DFT results

With r²SCAN+D3(BJ), we obtain for ZrTe5 (space group Cmcm) (-1% biaxial strain in the (001) plane) an energy relative to the unstrained cell of 1.321 meV/atom and a mean in-plane stress, positive in tension of -0.618 GPa.
With r²SCAN+D3(BJ), we obtain for trigonal ordered NbReS₂.₅Te₁.₅ (space group P3m1, no. 156) ((0001) biaxial strain, ε = -1%) a lattice constant a of 3.338 Å, a lattice constant c of 25.27 Å, a density of 7.499 g/cm³, a mean distance to the nearest neighbour of 2.530 Å, a shortest distance from Re to its first shell of neighbours of 2.372 Å and a longest distance from Re to its first shell of neighbours of 2.693 Å.
Calculations on R-phase NiTi (space group P3̄, no. 147) (+2% biaxial strain in (0001), no Poisson relaxation) with MEAM (force field) (remark: doubtful) yield an energy relative to the unstrained cell of 10.18 meV/atom and a mean in-plane stress, positive in tension of 5.788 GPa.
In the lab, SiO2 (P42/mnm) shows an optical gap of 8.75 eV (single crystal, 290 K, optical absorption threshold). With optB88-vdW, we obtain for tetragonal silica (space group I4₁/amd, no. 141) a calculated smallest direct gap of 6.539 eV.
With HSE, we obtain for trigonal Fr₂TiH₆ (space group P3̄m1, no. 164) a calculated band gap of 3.05 eV.
With RPA@r²SCAN, we obtain for cubic perovskite cesium magnesium fluoride (Pm-3m starting model) a formation energy of -3.46 eV/atom.
With AM05, we obtain for hexagonal PtAs (space group P6₃/mmc, no. 194) a formation energy of -0.26 eV/atom.
Calculations on InGa4N5 (space group Cm) (at 6 GPa) with GGA-PBEsol yield a hole mass (harmonic mean over directions) of 0.337 m_e.
With LDA, we obtain for tetragonal Ta₅Au₃ (space group P4/mmm, no. 123) a density of states within about 0.2 eV of the Fermi level of 0.598 states/eV per atom.
Calculations on cubic cesium silver bismuth bromide (space group Fm3̄m, no. 225) ((001) biaxial strain, ε = -1.2%) with PET-OMat-S (machine-learned potential) yield an energy relative to the unstrained cell of 0.944 meV/atom and a mean in-plane stress, positive in tension of -0.368 GPa.
With r²SCAN, we obtain for tetragonal MgYAu₂ (space group P4/mmm, no. 123) a bulk modulus of 87 GPa.
Calculations on rhombohedral SrMg₂Au₂Al₂ (space group R3̄m, no. 166) with PET-OMat-S (machine-learned potential) yield a volume of 22.7 Å³/atom.
Calculations on a sheet of CdSnSeTe (+1% biaxial strain in its plane) with WC (remark: doubtful) yield an ionization potential of 5.03 eV.
With GGA-PBEsol, we obtain for trigonal CsCrSO₆ (space group P312, no. 149) (parallel (FM) spin order) a lattice constant a of 4.736 Å, a lattice constant c of 6.647 Å, a density of 4.025 g/cm³ and a mean distance to the nearest neighbour of 1.840 Å.
Calculations on Cs2Zn2BiP (space group P-6m2) with SevenNet-0 (machine-learned potential) yield a formation energy of -0.27 eV/atom.
Calculations on In2GaP2As (space group Cm) with optB88-vdW yield a volume of 25.7 Å³/atom.
Experiment gives Sn (I41/amd) at ambient pressure a volume of 27.06 Å³/atom (298 K, diffraction). Calculations on bcc tin (at a pressure of 3 GPa) with GGA-PBEsol yield a volume of 24.7 Å³/atom.
With SG4, we obtain for Zr4NbC3N2 (space group R-3m) a density of states within about 0.2 eV of the Fermi level of 0.230 states/eV per atom.
With PBEsol+SOC, we obtain for trigonal Ta₂HfGe₃C₆ (space group P3m1, no. 156) a density of states within about 0.4 eV of the Fermi level of 0.298 states/eV per atom.
With PBEsol+DMFT, we obtain for tetragonal TaMnRh₆ (space group P4/mmm, no. 123) a largest lasting moment of a d shell in the paramagnet of 3.654 μB and a largest instantaneous moment of a d shell of 3.818 μB.
Calculations on Fe6InSn (space group P4/mmm) with GGA-PBEsol yield a volume of 13.0 Å³/atom.
Calculations on trigonal NaCrSe₂ (space group P3̄m1, no. 164) with HISS yield a calculated band gap of 1.84 eV.
Calculations on Cr3NiP4 (space group P-1) with PET-OMat-S (machine-learned potential) (remark: not the ground state) yield a volume of 12.4 Å³/atom.
With MS0, we obtain for trigonal TiSn₂O₆ (space group P3̄1m, no. 162) (P3̄1m chemical order, 33% hetero-pairs) (remark: doubtful: it includes the strain energy of another functional's geometry) a formation energy of -2.25 eV/atom.
With DD-RSH-CAM, we obtain for tetragonal C₅H₁₂S₄ (space group I4̄, no. 82) a calculated band gap of 7.37 eV.
With rev-vdW-DF2, we obtain for monoclinic Hf₂NbTe₆ (space group C2/m, no. 12) a density of 7.640 g/cm³, a mean distance to the nearest neighbour of 2.846 Å, a lattice constant a of 17.80 Å, a lattice constant b of 3.815 Å, a lattice constant c of 8.243 Å and a β of the conventional cell of 109.3 °.
With SevenNet-0 (machine-learned potential), we obtain for Hf4Si2CP (space group P-3m1) an elastic constant C44 of 109.2 GPa, a Poisson's ratio (Hill average) of 0.315, a longitudinal speed of sound in a polycrystal of 5.046 km/s, a transverse speed of sound in a polycrystal of 2.623 km/s and an elastic Debye temperature of 339.7 K.
Calculations on cubic Tm₃PbB (space group Pm3̄m, no. 221) with PET-OMat-S (machine-learned potential) yield a formation energy of -0.43 eV/atom.
With PBEsol+D3, we obtain for rhombohedral RbNa₂Cu₃P₂ (space group R3̄m, no. 166) an electron effective mass of 0.11 m_e.
Calculations on trigonal Sn₃S₂Se₂Te₂ (space group P3m1, no. 156) (P3m1 chemical order, 0% hetero-pairs) with rev-vdW-DF2 yield a density of states within about 0.4 eV of the Fermi level of 0.327 states/eV per atom and an energy relative to the P3m1 order with 33% unlike pairs of -4.412 meV/atom.
Calculations on cubic InCoSb (space group F4̄3m, no. 216) with SevenNet-0 (machine-learned potential) yield a lowest optical phonon at the zone centre (negative if imaginary) of 119.2 cm⁻¹.
With TASK, we obtain for Mg2Mn2S3Se (space group Cm) (+3% uniaxial strain along [001]) a magnetic moment of 0.00 μB/atom.